{"formula": "FeCu4", "sg": "R-3m", "xc": "EAM (force field)", "atomic volume [Å^3/atom]": 11.8}
{"formula": "Nb5Si3", "sg": "I4/mcm", "case": "+2% biaxial strain in the (001) plane", "xc": "CHGNet 0.3.0 (machine-learned potential)", "atomic volume [Å^3/atom]": 16.5, "measured": "unstrained Nb5Si3 (I4/mcm): volume 15.91 Å³/atom (diffraction)"}
{"formula": "Nb2CN", "sg": "P4/mmm, No. 123", "xc": "DFT-PBE", "atomic volume [Å^3/atom]": 11.0}
{"formula": "Na2Cu4S3", "sg": "C2/m", "case": "+2.4% biaxial strain in the (010) plane", "xc": "DFT-PBEsol", "atomic volume [Å^3/atom]": 16.6, "measured": "unstrained Na2Cu4S3 (C2/m): volume 16.50 Å³/atom (diffraction)"}
{"formula": "Ti2Co2NiSi4", "sg": "P3m1, No. 156", "case": "+1.5% biaxial strain in the (11-20) plane", "xc": "DFT-PBEsol", "atomic volume [Å^3/atom]": 13.9}
{"formula": "Li2TaPO6", "sg": "R-3, No. 148", "xc": "DFT-PBE", "atomic volume [Å^3/atom]": 9.1}
{"formula": "BaSrTiSnO6", "sg": "Pmmm, No. 47", "xc": "DFT-PBE", "atomic volume [Å^3/atom]": 13.4}
{"formula": "ordered Sn0.5Si0.25Ge0.25O2", "sg": "Pmmm, No. 47", "case": "-1% biaxial strain in the (001) plane", "xc": "rigid-ion Morse (force field)", "atomic volume [Å^3/atom]": 10.3}